Simulation summary

calcium carbonate (CaCO3) [R32, #155] by GGA-PBEsol => volume 12.3 Å³/atom; vs expt.: CaCO3 (R-3c): volume = 12.25 Å³/atom (297 K, diffraction)
Li4Ni3FeO8 [P-1] by r2SCANh => volume 8.4 Å³/atom